Computed values

With DFT (r2SCAN), we obtain for LiTiMnH6 (F-43m) a calculated smallest direct band-gap energy E_g,dir of 1.79 eV.
With r²SCAN+U, we obtain for GaMoO(AsO4)2 (P4cc) a calculated smallest direct band-gap energy E_g,dir of 3.07 eV.
With hybrid DFT (HSE06), we obtain for tetragonal Ru2Si3 (P-4c2) a calculated smallest direct band-gap energy E_g,dir of 0.87 eV. Experiment gives Ru2Si3 (P-4c2) a band gap of 0.44 eV (tetragonal, high-temperature phase, above 1200 K, high-temperature resistivity).
Calculations on Mg3PN (I4/mcm) with hybrid DFT (HSE06) yield a calculated smallest direct band-gap energy E_g,dir of 2.32 eV.
Calculations on LuYSc2O6 (Pmn21) with hybrid DFT (HSE06) yield a calculated smallest direct band-gap energy E_g,dir of 6.41 eV.
With DFT (r2SCAN), we obtain for CaV(BO3)2 (P-1) a calculated smallest direct band-gap energy E_g,dir of 0.63 eV.
Calculations on HfGeTe4 (Cmc21) with hybrid DFT (HSE06) yield a calculated smallest direct band-gap energy E_g,dir of 0.87 eV.
Calculations on ThCN (C2/m) with hybrid DFT (HSE06) yield a calculated smallest direct band-gap energy E_g,dir of 3.02 eV, a crystallographic density D_x of 8.50 g/cm^3 and a formation energy with respect to competing phases of 63 meV/atom.
With hybrid DFT (HSE06), we obtain for PdRhSe2I2 (C2/m) a calculated smallest direct band-gap energy E_g,dir of 0.88 eV.
Calculations on YSb3F12 (Cm) with hybrid DFT (HSE06) yield a calculated smallest direct band-gap energy E_g,dir of 6.16 eV.
With hybrid DFT (HSE06), we obtain for Cs2Tl7F9 (R3) a calculated smallest direct band-gap energy E_g,dir of 4.13 eV.
Calculations on CaBePCl (P-3m1) with DFT (r2SCAN) yield a calculated smallest direct band-gap energy E_g,dir of 2.80 eV.
Calculations on ZnTh3P2N8 (P-3) with DFT (r2SCAN) yield a calculated smallest direct band-gap energy E_g,dir of 3.44 eV.
Calculations on TlICl4 (C2/c) with DFT (r2SCAN) yield a calculated smallest direct band-gap energy E_g,dir of 1.46 eV.
Calculations on Cs3Zn2F7 (I4/mmm) with hybrid DFT (HSE06) yield a calculated smallest direct band-gap energy E_g,dir of 7.54 eV.
Calculations on TlCrS2 (R3m) with hybrid DFT (HSE06) yield a calculated smallest direct band-gap energy E_g,dir of 2.00 eV.
With r²SCAN+U, we obtain for RbBiFe2O5 (P2/c) a calculated smallest direct band-gap energy E_g,dir of 3.01 eV.
Calculations on beryllium sulfate (F-43m) with hybrid DFT (HSE06) yield a calculated smallest direct band-gap energy E_g,dir of 7.89 eV.
With hybrid DFT (HSE06), we obtain for K2Be(SO4)2 (C2) a calculated smallest direct band-gap energy E_g,dir of 7.40 eV, a crystallographic density D_x of 2.42 g/cm^3 and a formation energy with respect to competing phases of 0 meV/atom.
Calculations on BaMgSi (P63/mmc) with hybrid DFT (HSE06) yield a calculated smallest direct band-gap energy E_g,dir of 0.43 eV.
With r²SCANh, we obtain for La2PH3 (P-3m1) a calculated smallest direct band-gap energy E_g,dir of 2.13 eV, a crystallographic density D_x of 5.28 g/cm^3 and a formation energy with respect to competing phases of -34 meV/atom.
With hybrid DFT (HSE06), we obtain for monoclinic germanium phosphide a calculated smallest direct band-gap energy E_g,dir of 1.74 eV. In experiments on GeP (C2/m), the band gap is 0.9 eV.
With hybrid DFT (HSE06), we obtain for Y2CF2 (R-3m) a calculated smallest direct band-gap energy E_g,dir of 1.99 eV.
Calculations on MnSc2O4 (Fd-3m) with DFT (PBE) yield a calculated smallest direct band-gap energy E_g,dir of 2.03 eV.